| Crystal | Symmetry | Case | expt. | Functional | Remark | Result |
|---|---|---|---|---|---|---|
| Ag9GaAl2 | P4/mmm | - | - | r²SCAN | - | average interband contribution to Im(ε) in the 800–2500 nm range 20 |
| Rb3NaAu2Bi2 | No. 6 | - | - | r²SCAN+rVV10 | - | ΔE(VB1–VB2) 0.11 eV |
| Na2MnNp2S6 | No. 12 | - | - | HSE06 | - | calculated direct band gap 2.08 eV |
| LiBaDyTe3 | Cmcm | - | - | HSE06 | 4f levels left out | calculated E_gap 1.5 eV |
| HfPtCuGa | No. 216 | - | - | r²SCAN | - | absorptive part of the interband relative permittivity at 3 eV 12; absorptive part of the interband relative permittivity at 5 eV 13 |
| K3(B12H12)Br | No. 166 | - | - | r²SCAN | - | calculated direct band gap 5.58 eV |
| Cs2Rb4Au2O | No. 139 | - | - | r²SCAN | - | modulus of the rubidium nuclear quadrupole coupling e²Qq/h 20.3 MHz; frequency of the uppermost Rb NQR line 10.2 MHz; O-site Vzz -0.43 ×10²¹ V/m²; ηQ(O) 0.00; modulus of the oxygen nuclear quadrupole coupling e²Qq/h 0.267 MHz; frequency of the uppermost O NQR line 0.080 MHz |
| Sr2PtP3 | No. 69 | - | - | r²SCAN | - | Pt 5d electron count per atom (filled states) 9.1; DOS-weighted average of E − EF over occupied Pt 5d states -3.84 eV; P 3p electron count per atom (filled states) 4.0; DOS-weighted average of E − EF over occupied P 3p states -3.60 eV |
| Ti8GaGe2 | No. 12 | - | - | r²SCAN | - | cell volume per atom 16 A^3/atom |
| Sc3Au | No. 62 | - | - | r²SCAN | - | localized surface plasmon resonance quality factor −ε1/ε2 at 633 nm 0.16; αs (opaque sample) 47 %; visible transmittance T_vis at a film thickness of 10 nm 31 %; spectral width of the hyperbolic regime 0.00 eV; average interband contribution to Im(ε) in the 800–2500 nm range 30 |
| LaAu3Al3 | No. 59 | - | - | r²SCAN | - | nearest-neighbour Au–Al distance 2.55 Å; nearest-neighbour La–Au distance 3.20 Å |
| Rh5Pt3 | P4/mmm | - | - | r²SCAN | - | product of resistivity and electron mean free path along the least favourable axis 5.81 ×10⁻¹⁶ Ω m²; spin polarization of the current -9 % |
| C12N2F10 | No. 15 | - | volume 12.19 Å³/atom (298 K, diffraction) | r²SCAN+rVV10 | - | cell volume per atom 11 A^3/atom |
| Ba2SrIn2Sb4 | C2/m | - | - | r²SCAN+rVV10 | - | optical reflectivity R at 450 nm 42 %; optical reflectivity R at 550 nm 41 %; optical reflectivity R at 633 nm 39 %; optical reflectivity R at 650 nm 39 % |
| Ba4PI2Br | No. 10 | - | - | r²SCAN+rVV10 | - | unscreened plasma energy of the conduction electrons 2.79 eV; lowest principal unscreened plasma frequency 2.59 eV; position of the lowest plasmon resonance 1.69 eV; extent of the optically clear region above the plasmon energy 0.62 eV; αs (opaque sample) 62 %; visible transmittance T_vis at a film thickness of 10 nm 86 % |
| Na3Np2HfS6 | C2/m | 237Np Mössbauer spectrum | - | r²SCAN | - | Np Mössbauer isomer shift with respect to NpAl2 19 mm/s |
| Zr3C | No. 71 | - | - | r²SCAN | - | C-site Vzz 0.27 ×10²¹ V/m²; ηQ(C) 0.79 |
| SBr3Cl | No. 31 | - | - | r²SCAN+rVV10 | - | S 3p electron count per atom (filled states) 3.6; Br 4p electron count per atom (filled states) 5.1; occupied Br 4p band center relative to the valence band maximum -1.88 eV; Cl 3p electron count per atom (filled states) 5.0; occupied Cl 3p band center relative to the valence band maximum -3.29 eV |
| MoSi2-type Zr2Pd | I4/mmm | - | - | r²SCAN | - | density of states at the Fermi energy 0.61 per eV per atom |
| Ba4SrU3O12 | No. 5 | - | - | HSE06 | - | calculated E_gap 1.9 eV |
| Bi2Te | No. 141 | - | - | r²SCAN+rVV10 | - | absorptive part of the interband relative permittivity at 3 eV 14; absorptive part of the interband relative permittivity at 5 eV 4.5 |
| SrRu2GeN | No. 63 | - | - | r²SCAN | - | Sr-site Vzz 1.80 ×10²¹ V/m²; ηQ(Sr) 0.43; modulus of the strontium nuclear quadrupole coupling e²Qq/h 13.3 MHz; frequency of the uppermost Sr NQR line 2.18 MHz; Ru-site Vzz 8.73 ×10²¹ V/m²; ηQ(Ru) 0.87 |
| AgOs(PO4)2 | No. 12 | - | - | r²SCAN shifted to the HSE06 gap | - | calculated optical absorption onset relative to Eg 0.01 eV; direct absorption onset at α = 10 μm⁻¹ 1.64 eV; theoretical maximum power conversion efficiency of a 0.5 μm thick solar cell from direct absorption 29.9 % |
| MnFeSiO4 | No. 62 | - | - | r²SCAN+U | - | formation enthalpy -2.4 eV atom⁻¹ |
| La6PdZn | No. 139 | - | - | r²SCAN | - | cell volume per atom 32 A^3/atom |
| YCu2F8 | No. 97 | - | - | r²SCAN | - | spectral width of the hyperbolic regime 0.34 eV; average interband contribution to Im(ε) in the 800–2500 nm range 0.14 |
| Sc4NiRh2 | No. 166 | - | - | r²SCAN | - | bulk modulus K 110 GPa |
| CoMn5S8 | No. 216 | - | - | r²SCAN | - | absorptive part of the interband relative permittivity at 0.5 eV 30; absorptive part of the interband relative permittivity at 0.75 eV 23; absorptive part of the interband relative permittivity at 1 eV 13; absorptive part of the interband relative permittivity at 1.25 eV 10; absorptive part of the interband relative permittivity at 1.5 eV 4.7; absorptive part of the interband relative permittivity at 2 eV 8.5 |
| RbNi(CN)2Br | No. 139 | - | - | r²SCAN | - | cell volume per atom 21 A^3/atom |
| Na4NdPu3S8 | No. 166 | - | - | r²SCAN | - | NV (300 K) 1.7e+21 per cm³; energy separation to the next valence band of the same spin 0.00 eV; splitting between the highest spin-up and highest spin-down valence states 1.71 eV |
| Li2SbSe3 | C2/m | - | - | r²SCAN | - | cell volume per atom 21 A^3/atom |
| C8H18N10S2 | P-1 | - | - | r²SCAN+rVV10 | - | K/μ 2.97; speed of sound (longitudinal) 3.98 km/s; transverse sound velocity 1.92 km/s; Debye velocity 2.16 km/s; Debye temperature 309 K; minimum lattice thermal conductivity κ_min 1.0 W/(m·K) |